First-principles data

Na2ScCrO4 in P2/m, neutral O vacancy (3-fold site), 32-atom cell
functional: HSE
calculated largest energy gap near the Fermi level: 1.656 eV
calculated occupied-unoccupied gap: 1.656 eV
total spin moment per cell: 12 μ_B
largest single-site spin moment (m_max): 2.723 μ_B

monoclinic Cu1 Te2 Y1 in P2/m, point defect Ag_{Cu}, 25% Ag doping
functional: r2SCAN+D3(BJ)-ATM+SOC
calculated largest energy gap near the Fermi level: 0.462 eV
calculated occupied-unoccupied gap: 0.462 eV
experiment: undoped Cu1 Te2 Y1 (low-temperature trigonal, P-3m1): band gap = 0.6 eV (ceramic)

monoclinic As5 In7 Sb3 Ti1 in Cm, well-separated dopants
functional: HISS
calculated largest energy gap near the Fermi level: 0.726 eV
calculated occupied-unoccupied gap: 0.726 eV
total spin moment per cell: 2 μ_B
largest single-site spin moment (m_max): 0.921 μ_B

tetragonal Cd1 Cl1 F2 Tl1 in P4mm, point defect Br_{Cl}, 25% Br doping
functional: evGW0@r2SCAN
calculated largest energy gap near the Fermi level: 4.711 eV
calculated occupied-unoccupied gap: 4.711 eV

rhombohedral Cd7 Se2 Te5 in R3m, point defect Zn_{Cd} (site 4 of 7), 1 out of 21
functional: HSE
calculated largest energy gap near the Fermi level: 1.050 eV
calculated occupied-unoccupied gap: 1.050 eV
experiment: Cd7 Se2 Te5 (alloy, F-43m): band gap = 1.39 eV (film, 295 K, band-edge)

NiHgF6 in R-3, Pt substituting for Ni, 1 in 4
functional: N12
calculated largest energy gap near the Fermi level: 0.720 eV
calculated occupied-unoccupied gap: 0.720 eV

B3 beryllium telluride, point defect Pb_{Be}, 1 out of 27
functional: mBEEF
calculated largest energy gap near the Fermi level: 1.319 eV
calculated occupied-unoccupied gap: 1.319 eV
experiment: undoped BeTe (zincblende, F-43m): band gap = 2.7 eV

BaYBSe4 in P21/m, Sr substituting for Ba, 1 in 8
functional: HSE
calculated largest energy gap near the Fermi level: 2.240 eV
calculated occupied-unoccupied gap: 2.240 eV

monoclinic As2 Au1 Cu1 K4 in C2/m, point defect Ba_{K}, 1 out of 16
functional: mBEEF
calculated largest energy gap near the Fermi level: 1.360 eV
calculated occupied-unoccupied gap: 0.000 eV

monoclinic lanthanum oxyorthosilicate
functional: DD-RSH-CAM
calculated largest energy gap near the Fermi level: 7.750 eV
calculated occupied-unoccupied gap: 7.750 eV
experiment: optical gap = 4.94 eV (undoped, indirect-allowed Tauc plot, diffuse reflectance)

orthorhombic ordered In0.5Al0.5N in Pmn21
functional: DSH
calculated largest energy gap near the Fermi level: 2.640 eV
calculated occupied-unoccupied gap: 2.640 eV
experiment: In0.5Al0.5N (alloy, wurtzite, P63mc): optical gap = 2.56 eV (film, sputtered on sapphire, degenerate n-type 10^20-10^21 cm-3, Burstein-Moss shifted)

trigonal Al2 O7 Rb2 Sb2 in P-3m1, point defect H_{O} (5-fold site), 1 out of 14
functional: GGA-PBEsol
calculated largest energy gap near the Fermi level: 1.970 eV
calculated occupied-unoccupied gap: 0.446 eV

Rb2MgMnF6 in Fm-3m, neutral F vacancy, 40-atom cell
functional: r2SCANh
calculated largest energy gap near the Fermi level: 2.447 eV
calculated occupied-unoccupied gap: 1.830 eV
total spin moment per cell: 19 μ_B
largest single-site spin moment (m_max): 4.469 μ_B

cubic tetracalcium trialuminate (Ca4Al6O13) in I-43m, point defect Sn_{Al}, 1 out of 12
functional: DD-r2SCANH
calculated largest energy gap near the Fermi level: 4.374 eV
calculated occupied-unoccupied gap: 2.308 eV
total spin moment per cell: 1 μ_B
largest single-site spin moment (m_max): 0.190 μ_B

delafossite CuInO2 in R-3m, Au substituting for In, 1 in 7
functional: TASK
calculated largest energy gap near the Fermi level: 0.641 eV
calculated occupied-unoccupied gap: 0.641 eV

trigonal Al3 In2 N8 Sc3 in P3m1, point defect Lu_{Sc} (site 2 of 3), 8.33% Lu doping
functional: HSE
calculated largest energy gap near the Fermi level: 2.497 eV
calculated occupied-unoccupied gap: 2.497 eV

chalcopyrite ZGP in I-42d
functional: r2SCANh
calculated largest energy gap near the Fermi level: 1.948 eV
calculated occupied-unoccupied gap: 1.948 eV
experiment: band gap = 2.1 eV (chalcopyrite)

ramsdellite TiO2 in Pnma
functional: DSH
calculated largest energy gap near the Fermi level: 5.169 eV
calculated occupied-unoccupied gap: 5.169 eV
experiment: TiO2 (tetragonal): band gap = 3.1 eV

triclinic Al2 As7 In5 in P1
functional: HSE
calculated largest energy gap near the Fermi level: 0.992 eV
calculated occupied-unoccupied gap: 0.992 eV

orthorhombic Ag3 P1 Se4 in Pmn21, point defect Ru_{P}, 1 out of 4
functional: HSE
remark: doubtful
calculated largest energy gap near the Fermi level: 0.723 eV

trigonal ordered Mg0.5Zn0.5S in P3m1, point defect Cd_{Mg}, 1 out of 9
functional: optPBE-vdW
calculated largest energy gap near the Fermi level: 2.279 eV
calculated occupied-unoccupied gap: 2.279 eV

trigonal In1 Sb5 Te9 in P3m1
functional: HSE
calculated largest energy gap near the Fermi level: 0.248 eV
calculated occupied-unoccupied gap: 0.248 eV

monoclinic O6 Ru1 Sc1 Sr2 in C2/m
functional: HSE
remark: not the ground state
calculated largest energy gap near the Fermi level: 1.930 eV
calculated occupied-unoccupied gap: 1.930 eV
largest single-site spin moment (m_max): 1.853 μ_B
experiment: O6 Ru1 Sc1 Sr2 (P21/c): ordered moment = 1.97 μB (for Ru, 3 K, neutron powder diffraction)

rhombohedral As1 In1 Se1 Zn1 in R3m, point defect Cd_{Zn}, 1 out of 7
functional: r2SCANh
calculated largest energy gap near the Fermi level: 1.073 eV
calculated occupied-unoccupied gap: 1.073 eV